Calculated properties

rhombohedral TaWMoAs₃ (space group R3, #146) by RPA@r2SCAN => ΔEf -0.27 eV/atom
trigonal NaBaLaBr₆ (space group P3, #143) by GAM (remark: doubtful: it includes the strain energy of another functional's geometry) => ΔEf -1.94 eV/atom
rhombohedral Hf₂WGa₃ (space group R3̄m, #166) by hybrid DFT (HSE06) => ΔEf -0.37 eV/atom
hexagonal Zr₃Cu₂AuAl₃ (space group P6̄2m, #189) by DFT-LDA => ΔEf -0.52 eV/atom
triclinic Ga₇N₃Sb₃As (space group P1, #1) by DFT (PBEsol) => ΔEf -0.07 eV/atom
BaSnN2 (space group P4/nmm) by DFT (PBEsol) => ΔEf -0.33 eV/atom
tetragonal ordered Na₀.₅Li₀.₅InTe₂ (space group I4̄, #82) by DFT-LDA => ΔEf -0.54 eV/atom
D019 MoCo3 (space group P63/mmc) by r2SCAN+rVV10 => ΔEf 0.10 eV/atom; vs experimental value: formation enthalpy -21.2 kJ/mol (298 K, solid-electrolyte emf data)
Ga4PAsSb2 (space group R3m) by DFT (r2SCAN) => ΔEf -0.30 eV/atom
tetragonal ordered V₂Te₀.₂₅Se₀.₇₅ (space group I4mm, #107) by rVV10 => ΔEf -0.32 eV/atom
V6Mo3Al2Zn (space group Immm) by MACE-MPA-0 (machine-learned potential) => ΔEf -0.09 eV/atom
monoclinic Zn₅Ag₃Al₄ (space group Cm, #8) by PBEsol+D3(BJ) (remark: doubtful: it includes the strain energy of another functional's geometry) => ΔEf -0.01 eV/atom
orthorhombic Ca₂MnO₃ (space group Immm, #71) by r2SCAN+rVV10 => ΔEf -2.81 eV/atom
K3GaP2O8 (space group C2/m) by DFT (PBEsol) => ΔEf -2.25 eV/atom
cubic TiV₂Cu (space group F4̄3m, #216) by hybrid DFT (HSE06) (remark: doubtful: it includes the strain energy of another functional's geometry) => ΔEf 0.19 eV/atom
trigonal Sn₃Sb₂Se₆ (space group P3̄1m, #162) by LDA+SOC (remark: doubtful: it includes the strain energy of another functional's geometry) => ΔEf -0.27 eV/atom